Simulation summary

DFT (r2SCAN) predicts that Hf6Co8Be15 (Fm-3m) has a volume of 11 Å3/atom.

r2SCAN+rVV10 gives CaGeTe2 (Pm) a volume of 31 Å3/atom.

DFT-PBEsol predicts that Y3Ni3Ga8 (Immm) has a volume of 17 Å3/atom.

DFT (r2SCAN) gives Ba3Si2As4 (C2/c) a volume of 31 Å3/atom. When Ba3Si2As4 (C2/c) is measured, the volume is 30.00 Å³/atom (diffraction).

DFT (r2SCAN) gives YFe3Al9 (C2/m) a volume of 15 Å3/atom.

DFT (r2SCAN) gives Be2Si2AsP3 (C2) a volume of 17 Å3/atom.

DFT (r2SCAN) predicts that calcite-type GaBO3 has a volume of 9 Å3/atom. In experiments on it, the volume is 8.53 Å³/atom (100 K, diffraction).

DFT (r2SCAN) predicts that Ca2NdNbO6 (Pc) has a volume of 13 Å3/atom.

DFT (r2SCAN) predicts that Li2BaTe2 (P-3m1) has a volume of 32 Å3/atom.

DFT (r2SCAN) predicts that HfMoMn (Imma) has a volume of 16 Å3/atom.

DFT (r2SCAN) gives Th2Al2C3 (Pnnm) a volume of 16 Å3/atom.

DFT (r2SCAN) predicts that Hf2MnSi2 (P4/mbm) has a volume of 16 Å3/atom.